Calculations on MoAg₂I₄O₁₄ (space group C2/c, #15) (single point on the r2SCAN geometry) with CAM-B3LYP yield a computed smallest direct gap of 6.37 eV.
Calculations on δ-Er₂S₃ with HSE06+D3 (remark: 4f levels left out) yield a computed smallest direct gap of 2.18 eV. Measurements on it find a band gap of 2.58 eV (monoclinic, single crystal).
Calculations on GaTi₂ (space group P6₃/mmc, #194) with B3LYP yield a unit cell dimension a of 4.560 Å and a cell length c of 5.518 Å. Experimentally, it has a = 4.51 Å (NiAs type).
With PBEsol, we obtain for MnNi (space group P4/mmm) an E_f of -0.10 eV per atom.
Calculations on rocksalt TbN with optB86b-vdW yield a V/N of 14.8 Å³/atom. As measured, it has a volume of 15.01 Å³/atom (diffraction).
Calculations on wurtzite AlN with RPBE yield a V/N of 10.8 Å³/atom. Experiment gives AlN (P63mc) a volume of 10.43 Å³/atom (diffraction).
With LAK, we obtain for Cr2(SO4)3 (space group R-3) a computed smallest direct gap of 3.29 eV.
With r2SCAN0, we obtain for 2H-SnS2 (space group P-3m1) (remark: the highest of several in any direction) a longitudinal optical phonon frequency at the Γ point of 374 cm⁻¹.
With r2SCAN+D4, we obtain for scheelite-type ZrGeO₄ a single-crystal elastic constant C33 of 329 GPa, a single-crystal elastic constant C44 of 81.7 GPa and a single-crystal elastic constant C66 of 109 GPa.
With HSEsol, we obtain for θ-Al₂Cu a unit cell dimension a of 6.044 Å and a cell length c of 4.730 Å. Experimentally, Al2Cu (I4/mcm) has a = 6.064, c = 4.888 Å (C16 type).
Calculations on AlZr₃ (space group Pm3̄m, #221) with vdW-DF3-opt2 yield a G (polycrystalline average) of 57.2 GPa, an E (polycrystalline average) of 145 GPa, an orientation-averaged Poisson's ratio of 0.268, a single-crystal elastic constant C11 of 153 GPa, a single-crystal elastic constant C12 of 79.9 GPa and a single-crystal elastic constant C13 of 79.9 GPa. Experiment gives AlZr3 (Pm-3m) a Young's modulus of 135 GPa (L1_2).
Calculations on Cu2SnS3 (space group Cc) with optB86b-vdW yield a V/N of 20.2 Å³/atom. Experiment gives it a volume of 20.11 Å³/atom (diffraction).
Calculations on VCl₃ (space group R3̄, #148) with BLYP (remark: it relaxed far from the starting structure) yield an E_f of -1.35 eV per atom. Experiment gives it a formation enthalpy of -137 kcal/mol (298 K).
Calculations on wurtzite AgI with HSE06 yield an incompressibility of 26 GPa. In the lab, it shows a bulk modulus of 24 GPa (295 K).
Calculations on PdI₂O₆ (space group Pbca, #61) with vdW-DF-cx yield a V/N of 14.2 Å³/atom. Measurements on it find a volume of 14.76 Å³/atom (293 K, diffraction).
Calculations on Rh₂S₃ (space group Pbcn, #60) with optB88-vdW yield an E_f of -0.56 eV per atom. Experimentally, it has a formation enthalpy of -260 kJ/mol (298 K, thermochemical tables).
Calculations on Fe7C3 (space group Pnma) with revPBE+D3 yield an E_f of 0.01 eV per atom.
With r2SCAN, we obtain for OsGe₂ (space group C2/m, #12) an E_f of -0.06 eV per atom.
Calculations on zincblende CdTe (space group F4̄3m, #216) (geometry from r2SCAN plus rVV10 nonlocal correlation) with r2SCAN+rVV10 with independent particles and r2SCAN+rVV10's gap (remark: at long wavelengths) yield a real part of the refractive index of 2.79 and a birefringence Δn of 0.000. As measured, it has a refractive index of 2.69 (single crystal, typical value).
With PBEsol, we obtain for InKSe₂ (space group C2/c, #15) an E_f of -0.88 eV per atom.
With optB86b-vdW, we obtain for orthorhombic Sb₂Se₃ an E_f of -0.26 eV per atom. Experiment gives it a formation enthalpy of -0.265 eV/atom (298 K, high-temperature calorimetry).
Calculations on zincblende BSb with r2SCAN+D4 yield an E_f of 0.30 eV per atom.
With RPBE, we obtain for FeKO₂ (space group Pbca, #61) a V/N of 16.8 Å³/atom. In the lab, it shows a volume of 15.55 Å³/atom (diffraction).
With PBE+D3, we obtain for cubic Rb₂TeI₆ a V/N of 43.0 Å³/atom.